| Crystal | Symmetry | Case | Functional | Remark | Result | expt. |
|---|---|---|---|---|---|---|
| cubic ZrRh₂ | #227 | - | DFT (PBEsol) | - | lowest optical phonon at the zone centre (negative if imaginary) -91.12 cm⁻¹ | - |
| rhombohedral LiYTe₂ | #166 | - | r2SCAN meta-GGA | - | density 5.029 g/cm³; mean distance to the nearest neighbour 3.066 Å; lattice constant a 4.348 Å; lattice constant c 21.24 Å; mean distance from the Y site to its 6 nearest neighbours 3.084 Å | - |
| monoclinic CdHgZn₂Te₂Se₂ | #3 | - | DFT (PBEsol) | doubtful: the gap is so narrow that the bands may be inverted | mean electron mass 0.03 m_e | - |
| CaMgSbH | P4/nmm | on the lattice of CaMgBiH | HSE06 hybrid DFT | - | theoretical band gap 0.90 eV | - |
| orthorhombic Ba₂GeO₄ | #70 | - | DFT (PBEsol) | - | bulk modulus 73 GPa | - |
| orthorhombic Ni₅Al₃ | #65 | +2% biaxial strain in (100), no Poisson relaxation | PET-OMat-S (machine-learned potential) | - | lowest optical phonon at the zone centre (negative if imaginary) 100.5 cm⁻¹ | - |
| tetragonal Hf₂WPd | #123 | ε_[110] = +4.5%, uniaxial | r2SCAN meta-GGA | - | volume 18.5 Å³/atom | - |
| hexagonal MoAs | #187 | -3% strain along the [0001] axis, no transverse cell relaxation | r2SCAN meta-GGA | - | phonon-limited resistivity at 300 K 12.8 μΩ cm | - |
| rhombohedral B₂PSb | #160 | at 8 GPa | CAM-B3LYP | - | theoretical band gap 3.68 eV | - |
| tetragonal HfMoNiSi₂ | #119 | - | HSE06 hybrid DFT | - | energy of formation -0.45 eV/atom | - |
| monoclinic Y₆In₂GaP₃ | #12 | under biaxial strain of -0.5% in the (010) plane | PET-OMat-S (machine-learned potential) | - | volume 25.5 Å³/atom | - |
| orthorhombic ordered Hg₀.₂₅Zn₀.₇₅S | #38 | - | Stillinger-Weber (force field) | - | volume 21.2 Å³/atom | - |
| γ′-Ni₃Al | - | - | DFT-LDA | - | density of states within about 0.2 eV of the Fermi level 1.078 states/eV per atom; mean Fermi velocity 2.187 10⁵ m/s; spin polarisation near the Fermi level -20.48 %; largest spin moment on one atom 0.175 μB | ordered moment 0.075 μB (cubic Cu3Au type (L1_2), for Ni, magnetisation) |
| cubic ScZrRhCu | #216 | under biaxial strain of +1.5% in the (001) plane | r2SCAN meta-GGA | without LO-TO splitting | top optical phonon 241 cm-1 | - |
| trigonal Mg₂ZnTe₃ | #164 | - | SCAN | - | density of states within about 0.2 eV of the Fermi level 0.156 states/eV per atom | - |
| orthorhombic ordered Mg₀.₇₅Zn₀.₂₅Se | #38 | under biaxial strain of -1% in the (010) plane | HSE06 hybrid DFT | - | theoretical smallest direct gap 3.215 eV | - |
| tetragonal Sr₂CuAg | #123 | - | HSE06 hybrid DFT | - | theoretical band gap 0.00 eV | - |
| cubic CdTe | - | - | optB88-vdW | - | volume 36.6 Å³/atom | volume 34.01 Å³/atom (diffraction) |
| tetragonal CsKOsO₄ | #82 | - | DFT (PBEsol) | - | static permittivity 5.2 | - |
| rhombohedral HfS₂ | #166 | - | HSE06+D3 | - | lattice constant a 3.618 Å; lattice constant c 18.41 Å; density 5.790 g/cm³; mean distance to the nearest neighbour 2.533 Å; shortest distance from Hf to its first shell of neighbours 2.533 Å; longest distance from Hf to its first shell of neighbours 2.533 Å | HfS2 (hexagonal, P-3m1): density 6.03 g/cm³ (theoretical density) |
| K2Mg2Si2O7 | P-31m | at 3 GPa | r2SCAN meta-GGA | - | lowest optical phonon at the zone centre (negative if imaginary) 145.9 cm⁻¹ | - |
| orthorhombic La₂Cu₂In | #71 | - | vdW-DF3-opt1 | - | density of states within about 0.2 eV of the Fermi level 0.814 states/eV per atom | - |
| tetragonal HfIn₂Ga | #119 | - | HISS | - | density of states within about 0.2 eV of the Fermi level 0.249 states/eV per atom; mean Fermi velocity 9.090 10⁵ m/s; shear modulus (Hill average) 54.48 GPa; Young's modulus (Hill average) 137.4 GPa; elastic constant C11 149.9 GPa; elastic constant C12 95.30 GPa | - |
| trigonal In₅AlN₃P₃ | #156 | - | DFT (PBEsol) | - | elastic Debye temperature 332.2 K | - |